r2SCAN meta-GGA run on RbBe2F5 (P321) finished: volume = 14.4 Å³ per atom; vs measured: RbBe2F5 (P1): volume = 14.31 Å³/atom (diffraction)
r2SCAN meta-GGA run on VAs2 (C2/m) finished: volume = 16.0 Å³ per atom
r2SCAN meta-GGA run on Cd2Ti2NaC (P-3m1) finished: volume = 17.8 Å³ per atom
r2SCAN+rVV10 run on CsAu3Ga2Sb2 (P-4m2) finished: volume = 26.5 Å³ per atom